ZrNiZn4 (Pmma) | DFT (r2SCAN) | shear modulus 49 GPa | Young's modulus 130 GPa
NaAlO2 (sodium aluminate) (Pna21, No. 33) | AFQMC on cohesion (against r2SCAN) | correction by AFQMC to the cohesive energy 0.01 eV per atom
bonshtedtite (sodium iron carbonophosphate) | r2SCAN+U | largest atomic moment 3.46 μB | magnetisation 0.00 T | lead of parallel spins over the best other order -3 meV per magnetic atom
titanium vanadium phosphide TiVP (Pnma, No. 62) | the RPA on formation and cohesion (on r2SCAN's orbitals) (remark: from hcp Ti) | formation energy by the RPA -1.101 eV per atom
LiSi2N3 (Cmc21), (110) surface | r2SCAN+rVV10 | surface energy 2.05 J/m2
calcium hafnium oxide Ca2HfO4 (Pbam, No. 55) | GW (G0W0 from r2SCAN) | theoretical band gap 6.27 eV
Cu2BeGeTe4 (I-4, No. 82) | HSE06+D3 | magnetic moment 0.00 μB/atom
Mn4Co3 intermetallic (R-3, No. 148), (14-50) slab | DFT (r2SCAN) | work function 4.48 eV
Bi2O2(SO4) (C2/c, No. 15), (2 0 -1) slab | r2SCAN+rVV10 | surface energy 0.66 J/m2
yttrium molybdenum carbide YMoC2 (Pnma, No. 62), (1 0 2) slab | DFT (r2SCAN) | surface energy 1.80 J/m2
ordered Ba0.2Sr0.8O (C2/m, No. 12) | r2SCAN+U | theoretical band gap 3.41 eV
barium zinc molybdenum oxide Ba2ZnMoO6 (Fm-3m, No. 225), (1 1 0) slab | DFT (r2SCAN) | surface energy 0.90 J/m2
omega-phase zirconium, (20-21) slab | DFT (r2SCAN) | work function 3.19 eV [experimental value: Zr (P63/mmc): work function = 4.05 eV (photoelectric measurement)]
La3Mn2S6Cl (P21, No. 4) | hybrid DFT (HSE06) | theoretical least direct gap 2.89 eV
yttrium magnesium sulfide Y4MgS7 (Cm, No. 8) | hybrid DFT (HSE06) | theoretical least direct gap 2.26 eV
CaCoIn5 intermetallic (P4/mmm, No. 123) | DFT (PBEsol) | formation energy -0.23 eV/atom